First-principles data

crystal & space group & case & functional & remark & result & expt. \\
\hline
trigonal BaSi2 & P-3m1 & under biaxial strain of +1.5% in the (0001) plane, other dimensions fixed & r2SCAN+D3(BJ) & - & N(E) within ~0.2 eV of E_F 0.311 states/eV per atom; Fermi-surface average of v_F 5.740 10⁵ m/s; E_strain 5.387 meV atom⁻¹; average in-plane stress (tensile positive) 2.176 GPa & - \\
intermetallic Fe3CoMn2 & P4/mmm & under 5 GPa & r2SCAN & doubtful & N(E) within ~0.2 eV of E_F 0.754 states/eV per atom; degree of spin polarisation around E_F -9.26 %; maximum atom-resolved spin moment 2.699 μB & - \\
WC-type NbN & - & ε_[11-20] = -3%, uniaxial & r2SCAN & - & N(E) within ~0.2 eV of E_F 0.077 states/eV per atom; E_strain 17.20 meV atom⁻¹; uniaxial tensile stress (negative in compression) -17.57 GPa & - \\
TiZrNi2 & Amm2 & - & vdW-DF3-opt1 & - & N(E) within ~0.2 eV of E_F 0.719 states/eV per atom; Fermi-surface average of v_F 2.513 10⁵ m/s & - \\
FeNi7 & Fm-3m & - & HSE06 & - & N(E) within ~0.2 eV of E_F 0.354 states/eV per atom; degree of spin polarisation around E_F -36.76 %; maximum atom-resolved spin moment 3.509 μB & - \\
titanium silver telluride (TiAg3Te4) & P-43m & - & HSE06 & - & N(E) within ~0.2 eV of E_F 0.679 states/eV per atom & - \\
strontium cadmium copper arsenide (SrCdCu2As2) & P-3m1 & - & PBEsol & - & N(E) within ~0.2 eV of E_F 0.131 states/eV per atom; G_H 23.65 GPa; polycrystalline Young's modulus (Hill) 64.15 GPa; single-crystal elastic constant C11 158.9 GPa; single-crystal elastic constant C12 63.36 GPa; single-crystal elastic constant C13 45.09 GPa & - \\
bcc Nb & - & - & vdW-DF2 & - & N(E) within ~0.2 eV of E_F 1.717 states/eV per atom; Fermi-surface average of v_F 5.031 10⁵ m/s; isotropically averaged Drude plasma energy 8.623 eV; ρ × λ (directional average) 4.104 10⁻¹⁶ Ω m² & plasma energy = 7.91 eV (from infrared Drude fit, optical), product of resistivity and mean free path = 3.7 10⁻¹⁶ Ω m² (the empirical constant of Goodman and Kuhn) \\